When rubidium thallium bromide (RbTl4Br5) (space group P4/mmm, No. 123) is calculated with HSE, the calculated band gap is 2.7 eV.
When yttrium oxychloride (space group P213, No. 198) is calculated with r²SCAN+rVV10, the cell volume per atom is 18 Å³ per atom. Experiment gives YOCl (P4/nmm) a volume of 16.75 Å³/atom (diffraction).
When ytterbium iridium boride (YbIr3B2) (space group P6/mmm, No. 191) is calculated with GGA-PBE, the ΔHf is -0.6 eV per atom.
When sodium vanadium telluride (NaVTe2) (space group P-3m1, No. 164) is calculated with GGA-PBE, the theoretical density is 5.14 g/cc, the formation energy ΔEcp relative to the most competing phases is 21 meV/atom, the crystal binding energy relative to isolated atoms is 3.36 eV per atom and the N(EF) is 1.15 per eV per atom.